Within HISS, Al6PtCu3Ru2 (space group #123) is found to have a volume of 13.3 Å³ per atom. GaInNSb (space group #156) was studied in SevenNet-l3i5 (machine-learned potential), where its volume equals 22.7 Å³ per atom. Within rev-vdW-DF2, TaOI3 (space group #12) is found to have a volume of 31.0 Å³ per atom. Pt2TiS6 (space group #148) (at 1.5 gigapascals) was studied in r2SCAN+D3(BJ), where its volume equals 18.5 Å³ per atom. CdCuAgSiTe4 (space group #82) (biaxially strained by -0.8% in the (001) plane) was studied in GGA-PBEsol, where its volume equals 28.8 Å³ per atom. Ni4RhTa (space group #216) (biaxially strained by +2% in the (111) plane) was studied in r²SCAN, where its volume equals 12.2 Å³ per atom. Experimentally, SnNi3 (Fm-3m) has a volume of 13.37 Å³/atom (diffraction). Within PET-OMat-S (machine-learned potential), SnNi3 (space group #139) is found to have a volume of 12.9 Å³ per atom. Within CHGNet 0.3.0 (machine-learned potential), ordered ScHf0.5Ti0.5RuCo (space group #99) is found to have a volume of 15.7 Å³ per atom. Lu4Co2NiZn (space group R-3m) was studied in r²SCAN, where its volume equals 17.9 Å³ per atom. In5AlP6 (space group Pm) was studied in r²SCAN, where its volume equals 24.8 Å³ per atom. Experiment gives unstrained ZnCu2GeSe4 (I-42m) a volume of 21.73 Å³/atom (diffraction). Within HSE, stannite ZnCu2GeSe4 (space group #121) (uniaxial strain ∥ [110]: +2%) is found to have a volume of 22.3 Å³ per atom. Within PET-OMAD-S (machine-learned potential), ordered Hf1.5Ti0.5CS (space group #164) (biaxially strained by +1.2% in the (0001) plane) is found to have a volume of 14.1 Å³ per atom. Within MACE-MPA-0 (machine-learned potential), La3Mg4Lu (space group P4/mmm) (+2.25% biaxial strain in the (001) plane) is found to have a volume of 30.4 Å³ per atom. CdZn2S3 (space group P3m1) was studied in HSE, where its volume equals 21.8 Å³ per atom. Cu2BeGeS4 (space group #82) (biaxially strained by -1% in the (001) plane) was studied in r²SCAN, where its volume equals 17.0 Å³ per atom. Cu2NiPd3 (space group #123) was studied in r²SCAN, where its volume equals 13.2 Å³ per atom. Ag3GeS4 (space group #31) was studied in r²SCAN, where its volume equals 22.3 Å³ per atom. Within MACE-MPA-0 (machine-learned potential), AlMgBr6 (space group #225) is found to have a volume of 34.5 Å³ per atom. PbGeTeO6 (space group #188) was studied in r²SCAN, where its volume equals 13.7 Å³ per atom. CdSbO2F (space group #11) was studied in SevenNet-l3i5+D3(BJ) (machine-learned potential), where its volume equals 15.6 Å³ per atom. Within GGA-PBEsol, ordered K1.75Na0.25O (space group #44) is found to have a volume of 24.1 Å³ per atom. As measured, C6H6F8O6 (C2/c) at ambient pressure has a volume of 11.06 Å³/atom (293 K, diffraction). C6H6F8O6 (space group C2/c) (at 1 GPa) was studied in r2SCAN+D3(BJ), where its volume equals 9.4 Å³ per atom. K3SeO4F (space group #140) was studied in GGA-PBEsol, where its volume equals 16.7 Å³ per atom. In the lab, MoAs2 (C2) at ambient pressure shows a volume of 16.77 Å³/atom (diffraction). Within rMS-RPBEl, MoAs2 (space group #36) (at 12 gigapascals) is found to have a volume of 15.8 Å³ per atom. FePt6Ni (space group P4/mmm) (+4.5% biaxial strain in the (001) plane) was studied in EAM (force field), where its volume equals 14.1 Å³ per atom. Measurements on K3AuGe4 (Pmmn) find a volume of 30.13 Å³/atom (diffraction). K3AuGe4 (space group Pmmn) was studied in r²SCAN, where its volume equals 30.3 Å³ per atom. Within WC, CoPt2Cu (space group P4/mmm) is found to have a volume of 13.2 Å³ per atom. ZnGeO3 (space group R-3c) was studied in r²SCAN, where its volume equals 9.5 Å³ per atom. When C21H12OS2 (P2/c) is measured, the volume is 10.89 Å³/atom (293 K, diffraction). Within r2SCAN+rVV10, C21H12OS2 (space group #13) is found to have a volume of 10.2 Å³ per atom. Ag2MgGeSe4 (space group #121) was studied in PET-OMat-S (machine-learned potential), where its volume equals 26.7 Å³ per atom. Within GGA-PBEsol, Pd4AuNiSn4 (space group Pm) is found to have a volume of 18.3 Å³ per atom. Ta2PtSiGe (space group I4/m) was studied in HSEsol, where its volume equals 15.1 Å³ per atom.